Simulation summary

NaH in Fm-3m | vdW-DF-cx | unit-cell edge length a: 4.867 Å [lab value: a = 4.89 Å (rock salt)]
strontianite (strontium carbonate) in Pnma | r2SCAN+D4 | unit-cell edge length a: 5.959 Å | cell length b: 5.105 Å | c-axis length: 8.405 Å [lab value: a = 6.027, b = 5.107, c = 8.414 Å (diffraction, on the paper's own axes)]
Heusler Co2MnSi in Fm-3m | PBE0 | magnetic moment: 1.25 μB/atom [lab value: saturation moment per atom = 1.2 μB (L21, polycrystal, bulk sample)]
USi3 (uranium trisilicide) in Pm-3m | revPBE | spin magnetic moment of U: 0.00 μ_B
BiSeI in Pnma, on the r2SCAN+rVV10 structure | G₀W₀@PBE | calculated min. direct gap: 2.18 eV [lab value: BiSeI (Pnma): smallest direct gap = 1.39 eV (film, room-temperature photoluminescence peak)]
chalcopyrite cadmium tin phosphide, lattice parameters and atomic positions from r2SCAN+rVV10 | HSE06 with spin-orbit coupling | calculated Eg: 1.19 eV [lab value: band gap = 1.17 eV (chalcopyrite, direct, lowest interband transition A)]
LaCoGe3 in I4mm | vdW-DF-cx | cell volume per atom: 18.2 A^3/atom [lab value: volume = 18.67 Å³/atom (diffraction)]
yellow-phase cesium tin iodide | r2SCAN | calculated min. direct gap: 2.44 eV
KF in Fm-3m | optB88-vdW | unit-cell edge length a: 5.317 Å [lab value: a = 5.33 Å (sodium chloride structure, 298 K)]
RbTi2(PO4)3 in R-3c | HSEsol | calculated Eg: 4.56 eV
LiBH4 (lithium borohydride) in Pnma | r2SCAN+rVV10 | heat of formation: -0.38 eV per atom [lab value: formation enthalpy = -184 kJ/mol (298 K)]
Ag5IO6 (silver orthoperiodate) in R-3c | LAK | cell volume per atom: 14.4 A^3/atom [lab value: volume = 13.63 Å³/atom (diffraction)]
MgGa2S4 (magnesium thiogallate) in C2/c | B3LYP | ε∞: 4.92
B1 potassium chloride | r2SCAN+D4 (remark: without LO-TO splitting) | top zone-centre optical mode: 149 1/cm [lab value: highest zone-centre phonon = 145.4 cm⁻¹]
K2S in Fm-3m | vdW-DF3-opt2 | cell volume per atom: 32.9 A^3/atom [lab value: volume = 33.65 Å³/atom (diffraction)]
argyrodite (Ag8GeS6) | vdW-DF-cx (remark: it relaxed far from the starting structure) | heat of formation: -0.14 eV per atom [lab value: formation enthalpy = -0.214 eV/atom (298 K, EMF)]
Mo2C (dimolybdenum carbide) in Pbcn | PET-OMATPES (a learned potential that was trained on r2SCAN), at its own relaxed structure and not DFT's | cell volume per atom: 12.4 A^3/atom
CuP2 (copper diphosphide) in P21/c | r2SCANh | heat of formation: -0.19 eV per atom [lab value: formation enthalpy = -29 kcal/mol (298 K)]
YCo3B2 in P6/mmm | LAK | spin magnetic moment of Co: 1.01 μ_B
Ce3Ga3Ge2O10S3 in P-62c | vdW-DF2 | unit-cell edge length a: 10.417 Å | c-axis length: 7.582 Å
UAs2 (uranium diarsenide) in P4/nmm | revPBE+D3 | spin magnetic moment of U: 1.32 μ_B [lab value: ordered moment = 1.6 μB (tetragonal, for U, neutron diffraction)]
A15 niobium-tin | LDA | unit-cell edge length a: 5.221 Å [lab value: a = 5.289 Å (Cr3Si type, 75 at.% Nb)]
body-centered cubic niobium | BEEF-vdW | c33: 238 GPa | c44: 19.3 GPa | c66: 19.3 GPa [lab value: C44 = 28.73 GPa (bcc, single crystal, 300 K, adiabatic)]
AuCu3-type LaPd3 | HSE06 | heat of formation: -0.97 eV per atom
C15 HfZn2 | RPBE | magnetic moment: 0.28 μB/atom
rutile MnF2 in P42/mnm, on the r2SCAN+U structure | r2SCAN+U with independent particles and HSE06's gap | ε∞: 2.24 [lab value: electronic permittivity = 2.25 (rutile, single crystal, along c, infrared reflectivity)]
aragonite (calcium carbonate) | PBE+D3 | total (electronic + ionic) dielectric constant: 10.5 [lab value: static permittivity = 8.67 (aragonite, at 1 MHz)]
NiSO4 (nickel sulfate) in Cmcm | r2SCAN | calculated min. direct gap: 2.99 eV
rock salt thorium mononitride in Fm-3m | r2SCAN+rVV10, corrected for spin-orbit coupling | heat of formation: -1.79 eV per atom [lab value: formation enthalpy = -391.2 kJ/mol (298 K)]
normal spinel magnesium aluminate | r2SCAN (remark: the highest of several) | zone-centre longitudinal optic mode frequency: 857 1/cm
GdIn3 in Pm-3m | BEEF-vdW, with its ensemble's spread | heat of formation: -0.41 eV per atom
rock salt strontium sulfide | PBE+D3 | ω_max(Γ) with LO-TO splitting: 287 1/cm | zone-centre longitudinal optic mode frequency: 287 1/cm [lab value: zone-centre LO phonon = 282 cm⁻¹]